Computed values

With HSE, we obtain for Co2GaBiO6 (R3, no. 146) (remark: not the ground state) a ΔEf of -1.3 eV/atom.
Calculations on GeSi4C5 (Imm2, no. 44) with PET-OMat-S (machine-learned potential) yield a bulk elastic modulus of 197 GPa.
Calculations on IrTeI (P3m1, no. 156) with PET-MAD-S 1.6+D3(BJ) (machine-learned potential) yield an elastic stiffness constant C44 of 11.91 GPa and a Poisson's ratio (Voigt–Reuss–Hill average) of 0.269.
Experimentally, LiGaSe2 (Pna21) has a volume of 22.98 Å³/atom (diffraction). Calculations on LiGaSe2 (P-4m2, no. 115) with GGA-PBEsol yield a volume of 23 Å³ per atom.
With PET-MAD-S 1.6 (machine-learned potential), we obtain for LiAgSc2Se3Te (P1, no. 1) a bulk elastic modulus of 36 GPa.
Calculations on Cs2NaLiSe2 (P-4m2, no. 115) with TM yield a volume of 31 Å³ per atom.
With r²SCAN+D3(BJ)-ATM, we obtain for CaSiTeO6 (P-6c2, no. 188) a volume of 12 Å³ per atom.
Calculations on Ti3Al (Pm-3m, no. 221) (on the lattice of Ti3In) with r²SCAN (remark: doubtful) yield a mean Fermi velocity ⟨vF⟩ of 1.631 10⁵ m/s.
Calculations on In2AlNP2 (I-4m2, no. 119) with r²SCAN yield a crystallographic density Dx of 4.537 g/cm3, a ⟨dNN⟩ of 2.296 Å, a lattice parameter along the a axis of 3.864 Å, a c-axis lattice parameter of 16.30 Å and an average of the 4 shortest interatomic distances from the P site of 2.433 Å.
Calculations on WNbC2 (Pmm2, no. 25) (on the lattice of WMoC2) with HISS yield a lowest zone-center optical phonon frequency (negative if imaginary) of 190.4 cm^-1.
With r²SCAN, we obtain for CsNdS2 (P63/mmc, no. 194) (-1.5% biaxial strain in the (0001) plane) a volume of 31 Å³ per atom.
With r²SCAN, we obtain for Mg2SSe (R-3m, no. 166) a lowest zone-center optical phonon frequency (negative if imaginary) of 137.8 cm^-1, an isotropic average of the lattice thermal conductivity tensor at 300 K of 5.519 W/(m K), a lattice thermal conductivity parallel to c (300 K) of 5.501 W/(m K) and a lattice thermal conductivity (κxx + κyy + κzz)/3 at 300 K with one isotope per element of 5.681 W/(m K).
Calculations on Cu3Au-type MnPt3 (+1.6% biaxial strain in the (110) plane) with HLE17 yield a calculated VBM–CBM gap of 0.0 eV.
With r²SCAN, we obtain for IrRhPt10 (I4/mmm, no. 139) (at 3 GPa) a volume of 15 Å³ per atom.
Calculations on Ba2CaS3 (Immm) (on the lattice of Ba2SrS3) with SOGGA11 yield a calculated min. direct gap of 3.046 eV.
Calculations on MgLa2Y (P4mm) (+1.6% biaxial strain in the (001) plane, other dimensions held) with r²SCAN (remark: without LO-TO splitting) yield a highest phonon wavenumber at q = 0 (without LO–TO splitting) of 203 cm^-1.